Calculated properties

compound; space group; method; result; lab value
W16Mo15Ru; Immm; DFT-LDA; calculated electronic band gap 0.00 eV; -
LiZn6AlO8; Pmn21; r2SCAN+rVV10; compression modulus 138 GPa; -
Al9O(TeO6)4(OH); Cm; HSE; "calculated direct gap E_g^dir 4.12 eV; calculated SOC-corrected band gap 4.12 eV"; -
ThTe2; Pnma; r²SCAN; "shear modulus of elasticity 20 GPa; Young's modulus (Y) 52 GPa"; -
(001) Ag2MoO4 surface; Fddd; r²SCAN; E_vac − E_VBM 6.09 eV; -
In2VO4(AsO4); Amm2; B3LYP; net spin moment 0.00 μB per atom; -
TiMoTc2; Fm-3m; r²SCAN; volume per atom 14.8 Å3/atom; -
Ta2Si3As; Pmma; r²SCAN; "density 9.19 g/cm³; energy relative to the most stable decomposition products 43 meV/atom; atomisation energy per atom 5.92 eV per atom; D(E_F) 0.21 per eV per atom"; -
AuGa24B7N32; P1; HSE; calculated electronic band gap 1.20 eV; -
(101) RhAuSn4 surface; P4/mmm; r²SCAN; work function Φ 4.28 eV; -
CsAg7Bi8F32; Immm; r2SCAN0; volume per atom 15.5 Å3/atom; -
Be4W2H12C3O8F4; Cmc21; r2SCAN+rVV10; "E_ST(h⁺) 0.87 eV; energy of the self-trapped hole level above the valence band maximum 4.02 eV"; -
kotoite (Mg3(BO3)2); -; HSE; calculated electronic band gap 7.40 eV; -
(031) β-P4S3I2 surface; -; r2SCAN+rVV10; surface formation energy 0.19 J m⁻²; -
ThO2; P63/mmc; HSE06+D3; volume per atom 14.2 Å3/atom; ThO2 (Fm-3m): volume = 14.63 Å³/atom (diffraction)
ScTaO4; I41md; r2SCAN, of the electrons alone, at long wavelengths; "birefringence Δn 0.079; refractive index 2.186"; -